Simulation summary

In the lab, PbS0.5Se0.5 (alloy, Fm-3m) at ambient pressure shows a band gap of 0.33 eV (300 K). At the GGA-PBE level, rhombohedral ordered PbS0.5Se0.5 (space group R-3m, #166) (at 4.5 GPa) shows a calculated smallest direct gap of 0.224 eV.

According to PBEsol+U, monoclinic titanium orthosilicate (TiSiO4) (space group P2, #3) (-1.5% biaxial strain parallel to (100)) has a calculated smallest direct gap of 4.390 eV.

According to WC, monoclinic La5YO9 (space group Cm, #8) (-3.6% equibiaxial strain in (010), other strain components zero) has a calculated smallest direct gap of 3.874 eV.

According to HSE06@PBE, rhombohedral Ga4Br7 (space group R-3m, #166) has a calculated smallest direct gap of 2.911 eV.

According to r²SCAN, orthorhombic GaB5As6 (space group Pmm2, #25) (under uniaxial strain of -3% in the [001] direction, other dimensions fixed) has a calculated smallest direct gap of 0.542 eV.

According to PBE0@PBE, monoclinic ordered Ge0.4Si0.6 (space group Cm, #8) (-2% biaxial strain parallel to (010)) has a calculated smallest direct gap of 1.957 eV.

In experiments on unstrained CrO3 (Ama2), the optical gap is 2.0 eV (crystalline). According to optB88-vdW, orthorhombic chromic anhydride (CrO3) (space group Ama2, #40) (under uniaxial strain of +2% in the [100] direction) has a calculated smallest direct gap of 1.892 eV.

According to LAK, tetragonal Ca2TiSnO6 (space group P4/mmm, #123) has a calculated smallest direct gap of 3.060 eV.

Experimentally, unstrained BaTiO3 (Pm-3m) has a band gap of 3.41 eV (thermal gap from high-temperature equilibrium conductivity (above 600 C), conductivity minimum vs PO2). According to LDA, cubic barium metatitanate (space group Pm-3m, #221) (+1.2% biaxial strain parallel to (111)) has a calculated smallest direct gap of 1.660 eV.

According to PBEsol0, germanium (Ge) has a calculated smallest direct gap of 1.389 eV.

At the r²SCAN level, rhombohedral PbCdSeTe (space group R3m, #160) shows a calculated smallest direct gap of 1.194 eV.

At the r²SCAN+D3(BJ) level, trigonal ordered MoS0.5Se1.5 (space group P-3m1, #164) (+1.5% biaxial strain parallel to (0001)) shows a calculated smallest direct gap of 1.326 eV.

According to HSE06@PBE, monoclinic ordered Ge0.5Si0.5O2 (space group P21, #4) (at 8 GPa) has a calculated smallest direct gap of 6.577 eV.

According to PBE+D3, cubic tricesium arsenide (Cs3As) (space group Fm-3m, #225) (at 2 GPa) has a calculated smallest direct gap of 1.873 eV.

As measured, ZrO2 (monoclinic, P21/c) has a smallest direct gap of 5.3 eV (electron energy loss spectroscopy). According to LDA, anatase-type zirconium(IV) oxide (space group I41/amd, #141) has a calculated smallest direct gap of 3.942 eV.

According to PBE+D3(BJ), trigonal ordered InTe0.375Se0.375S0.25 (space group P3m1, #156) (+1.5% shear deformation between [1-100] and [0001]) (remark: doubtful: the gap is so narrow that the bands may be crossed or inverted) has a calculated smallest direct gap of 0.089 eV.

According to HSE06, rhombohedral ordered ZnS0.5Te0.5 (space group R3m, #160) has a calculated smallest direct gap of 1.297 eV.

According to PBEsol0, trigonal In6SbAs2P3 (space group P31m, #157) (-2% biaxial strain parallel to (0001)) has a calculated smallest direct gap of 1.041 eV.

In the lab, unstrained ScNbO4 (monoclinic wolframite-type, P2/c) shows a band gap of 4.8 eV (powder, UV-vis diffuse reflectance). At the GGA-PBE level, orthorhombic scandium orthoniobate (ScNbO4) (space group Cmmm, #65) (+2.4% biaxial strain parallel to (010)) shows a calculated smallest direct gap of 2.149 eV.

At the LDA level, monoclinic scandium orthotantalate (ScTaO4) (space group C2/c, #15) shows a calculated smallest direct gap of 3.757 eV.

According to GGA-PBE, tetragonal lithium indate (LiInO2) (space group P4/nmm, #129) (-1.5% biaxial strain parallel to (001)) has a calculated smallest direct gap of 1.210 eV.

At the GW (G0W0@PBE) level, β-H2CdO2 (+1% equibiaxial strain in (0001), other strain components zero) shows a calculated smallest direct gap of 3.937 eV.

At the HSE06 level, orthorhombic ordered SnS0.5Se0.5 (space group Pmn21, #31) (+3% equibiaxial strain in (010), other strain components zero) shows a calculated smallest direct gap of 1.575 eV.

At the LDA level, monoclinic ordered YTa0.5Nb0.5O4 (space group C2, #5) (-2.25% equibiaxial strain in (100), other strain components zero) shows a calculated smallest direct gap of 3.688 eV.